Simulation summary

Ge₅Te₆ in R-3, No. 148; HSE06; net magnetization: 0.00 μ_B/atom
Li₆Sb₂As in P-62m, No. 189; r2SCAN; volumetric mass density: 3.63 g/cm³; formation energy with respect to competing phases: 18 meV per atom; cohesive energy per atom: 2.62 eV/atom; total density of states (TDOS) at E_F: 0.22 per eV per atom
MgZnS₂ in Pna2₁, No. 33, wavelength: 355, thickness: 2000, diameter: 80, bias: 5, gap: HSE06, bands: semilocal; a photodiode's simulation (drift-diffusion, with HSE06's gap and AMSET on r²SCAN's bands) (remark: for evenly absorbed light, since the calculation absorbs none); bandwidth (BW) as a photodiode: 1.12 GHz; saturation photocurrent density: 183.1 A/cm²
Si₂BP in I-42d, No. 122; Boltzmann equation in r²SCAN; proportion of κ_L due to wave-like phonon tunnelling at room temperature (Boltzmann equation, r2SCAN): 0.29 %; ratio of largest to smallest principal lattice thermal conductivity at room temperature from the phonon Boltzmann equation at the r²SCAN level: 1.02; κ_lat along the lowest-conductivity axis (T = 300 K, BTE, r²SCAN): 161.65 W/(m·K); mean relative phonon linewidth at room temperature (BTE, r2SCAN): 0.19 %; directionally averaged lattice thermal conductivity κ_L at room temperature from the r2SCAN phonon BTE: 162.63 W/(m·K)
In7Te10 in R32, temperature: 300, grain: 50; Boltzmann equation in PET-OMat, on a structure that the potential relaxed and DFT didn't; mean LTC in 50 nm grains at room temperature from Boltzmann transport calculations using a machine-learned force field: 0.31 W/(m·K)
ZrRu2Au in P4/mmm; r²SCAN, from the Fermi surface; mean plasma energy ħω_p: 5.67 eV
pyrochlore calcium pyroniobate; r2SCAN; shear modulus G: 101 GPa; modulus of elasticity in tension: 248 GPa
TlAsO₂ in Cc, No. 9; DD-r²SCANH with spin-orbit coupling; difference between the lowest direct and fundamental band gaps (E_dir − E_g) in DD-r2SCANH: 0.36 eV
(10-12)-oriented RhPd₂Be₃ surface in P-3m1, No. 164; r2SCAN; surface energy: 2.21 J/m2
Ba₂LaNbO₆ in C2/m, No. 12; r2SCAN; atomic volume: 16.2 A^3/atom [measured: volume 15.61 Å³/atom (300 K, diffraction)]
PrPtAl in P-62m; isotropic Eliashberg theory in PBEsol; superconducting T_c within the isotropic approximation to Eliashberg theory: 0.7 K
2H-indium monoselenide in P6₃/mmc, No. 194; strained cells' stresses (r²SCAN+rVV10); longitudinal elastic stiffness given to AMSET: 48 GPa
Cd₅Ga₂Se₈ in I-4m2, No. 119; phonons at Γ and the response to a field (r²SCAN+rVV10); total (electronic + ionic) dielectric constant passed to AMSET: 10.4; ħω_po: 21 meV
orthorhombic YF3 in Pnma; r2SCAN; net magnetization: 0.00 μ_B/atom
Y₂O₂Te (yttrium oxytelluride) in I4/mmm, No. 139; an independent-particle absorption spectrum (r²SCAN, shifted to HSE06's gap); calculated absorption onset relative to the band gap: 1.40 eV; birefringence Δn at 589 nm: 0.344; n(589 nm): 2.68
Nb₄AlC₂ in Cmcm, No. 63; isotropic Eliashberg theory in r²SCAN; superconducting T_c within the isotropic approximation to Eliashberg theory: 1.0 K